With MVS, we obtain for 2H-YCuO2 (biaxially strained by +2.4% in the (10-10) plane) an effective mass of electrons of 0.72 m_e.

Experimentally, unstrained CdTiO3 (Pnma) has a band gap of 2.8 eV (powder, diffuse reflectance). Calculations on CdTiO3 in Pna21 (-2.25% biaxial strain in the (010) plane) with HSE06 yield a calculated minimum direct band gap of 3.760 eV.

In experiments on unstrained BiVO4 (Pbcn), the volume is 13.46 Å³/atom (diffraction). With r²SCAN+SOC, we obtain for tetragonal scheelite BiVO4 in I41/a, #88 (biaxially strained by +1.6% in the (001) plane) a V/N of 13 A^3/atom.

With MACE-MPA-0 (machine-learned potential), we obtain for Sr4Ni3Sb in Pmm2, #25 a lowest optical-branch frequency at the BZ center (negative for an imaginary mode) of 41.30 cm⁻¹.

Calculations on Fe8Pt6CoPd in P-1, #2 (10 GPa) with HSE06 yield an electronic density of states near the Fermi level (within about 0.4 eV) of 0.208 states/eV per atom, a spin polarization near the Fermi level of -20.82 % and a highest spin magnetic moment among all atomic sites of 3.543 Bohr magnetons.

With mBJ, we obtain for ordered LiSrAs0.75P0.25 in Pm, #6 (3 GPa) a harmonic average of the effective mass of holes over crystal directions of 0.421 m_e.

With PET-MAD-S 1.6 (machine-learned potential), we obtain for Ag3Ru4 in R-3m, #166 (biaxially strained by +1% in the (0001) plane) a strain energy of 4.389 meV per atom and a mean in-plane stress (negative in compression) of 4.534 GPa.

With HSE06+D3(BJ), we obtain for α-tetrathiafulvalene (C6H4S4) (1.5 GPa) a calculated minimum direct band gap of 1.980 eV and a harmonic average of the effective mass of holes over crystal directions of 1.711 m_e.

Calculations on Ti4InAs3 in P63/mmc, #194 with mBEEF yield a calculated bandgap of 0.0 eV.

Calculations on CuHg2GaSe3S in Cc, #9 with MS0 (remark: doubtful: it includes the strain energy of another functional's geometry) yield an energy relative to the Cm ordering with 67% unlike pairs of -1.104 meV per atom.

Calculations on C6H9TlF3NO in P21/c, #14 with RS-DDH yield a calculated bandgap of 6.3 eV.

As measured, unstrained CrTe2 (P-3m1) has a saturation moment per atom of 0.5667 μB. Calculations on 1T-CrTe2 in P-3m1, #164 (constrained to the NbTe2 lattice) with HSE06 yield a magnetization M of 0.9 μ_B/atom.

Calculations on MgMnCoPt in F-43m, #216 (constrained to the MgMnRhPt lattice) with PBEsol yield a magnetization M of 1.1 μ_B/atom.

With LDA, we obtain for Fe5Pt4Ni in Pmmm, #47 (remark: doubtful) a magnetocrystalline anisotropy energy (MAE, easy axis positive) of -0.408 meV per atom and a uniaxial magnetocrystalline anisotropy constant Ku (positive for easy axis) of -5.217 MJ/m³.

Calculations on Ni2Au in P-3m1 with r²SCAN yield a c12 of 164.3 GPa, a c13 of 120.9 GPa, a c33 of 271.4 GPa, a c44 of 60.48 GPa, a highest spin magnetic moment among all atomic sites of 0.731 Bohr magnetons and a Poisson's ratio (Hill) of 0.360.

Calculations on ordered PtS1.6Se0.4 in P-3m1, #164 ([1-100] axis strained uniaxially by +2%) with LDA yield a calculated minimum direct band gap of 0.637 eV.

With PET-OMAD-S+D3(BJ) (machine-learned potential), we obtain for Cd2Zn4S2TeSe3 in Cm, #8 ([001] axis strained uniaxially by -2%) a strain energy of 1.806 meV per atom and a tension-positive uniaxial stress of -1.215 GPa.

Calculations on ordered Ta0.5Nb0.5WCo4 in P3m1, #156 with HSE06 yield an electronic density of states near the Fermi level (within about 0.4 eV) of 0.692 states/eV per atom.

With r²SCAN+D3(BJ)-ATM, we obtain for Ge2H8NO2P in P21/c, #14 a lowest optical-branch frequency at the BZ center (negative for an imaginary mode) of 30.64 cm⁻¹, an ε∞ (isotropic average) of 2.949 and a static refractive index n(0) averaged over directions of 1.717.

With PBEsol, we obtain for Rb2CaMgSb2 in P-4m2, #115 a V/N of 36 A^3/atom.

Calculations on YNbSe4 in I41/a, #88 with HSE06 yield a calculated minimum direct band gap of 1.155 eV.

With r²SCAN, we obtain for CsBiS2 in R3m, #160 (remark: without LO-TO splitting) a highest-frequency Γ mode without LO–TO splitting of 252 cm⁻¹.

With EAM (force field), we obtain for Co5Pd in P4/mmm (+3% biaxial strain in the (110) plane, other dimensions held) a strain energy of 23.53 meV per atom and a mean in-plane stress (negative in compression) of 9.900 GPa.

In experiments on Nb3B4 (Immm), a = 3.137, b = 3.305, c = 14.82 Å (diffraction, on the paper's own axes). In experiments on unstrained Nb3B4 (Immm), the density is 7.3 g/cm³. Calculations on Nb3B4 in Immm (-1% biaxial strain in the (100) plane) with r²SCAN yield a lattice constant a of 3.161 Å, a b lattice parameter of 3.269 Å, a lattice parameter c of 13.96 Å, a crystallographic density Dx of 7.414 g cm⁻³, a nearest-neighbor distance averaged over all atoms of 2.060 Å and a minimum distance from B to its nearest neighbors of 1.790 Å.